Simulation summary

When CsCN (Pmmn) is calculated with r2SCAN+D3(BJ)-ATM, the mean electron mass is 0.95 electron masses.
We ran DFT (LDA) on Hf5Si (R32) (on the lattice of Ti5Si) and found that its density of states within about 0.2 eV of the Fermi level is 0.718 states/eV per atom.
We ran HISS on Sr2InO3F (P4/nmm) and found that its elastic Debye temperature is 334.6 K.
When ZnGa$_{2}$ZrN$_{4}$ (I-4) is calculated with r2SCAN+D3(BJ), the energy of formation is -0.84 eV per atom.
When Bi$_{7}$SbSe$_{12}$ (Pm) is calculated with rVV10, the mean electron mass is 0.21 electron masses.
When SbSBr (C2/m) (at 2 GPa) is calculated with rVV10, the calculated smallest direct gap is 1.386 eV. When SbSBr (Pnma) at ambient pressure is measured, the band gap is 2.22 eV.
We ran DFT-r2SCAN on YNiCdSi$_{2}$ (I-4m2) and found that its volume is 17.2 Å³ per atom.
We ran SCAN on PdSe$_{5}$ (P2/m) and found that its density of states within about 0.4 eV of the Fermi level is 0.335 states/eV per atom.
We ran r2SCAN+SOC on NbTa2Ge2Si4 (C222) and found that its density of states within about 0.2 eV of the Fermi level is 0.340 states/eV per atom.
When W$_{2}$TiSi$_{2}$C$_{5}$ (R3m) (+3% uniaxial strain along [0001], other dimensions held) is calculated with DFT-r2SCAN, the density of states within about 0.2 eV of the Fermi level is 0.334 states/eV per atom, the energy relative to the unstrained cell is 13.21 meV/atom and the uniaxial stress, positive in tension is 11.62 GPa.
We ran PBEsol+D3(BJ) on CdAs2 (I4122) (remark: doubtful: it includes the strain energy of another functional's geometry) and found that its energy of formation is 0.05 eV per atom. Experimentally, CdAs2 (I4122) has a formation enthalpy of -17.5 kJ/mol (tetragonal, 298 K).
We ran DFT-PBEsol on NbW$_{2}$MoB$_{4}$ (Amm2) (remark: without LO-TO splitting) and found that its top optical phonon is 710 cm⁻¹.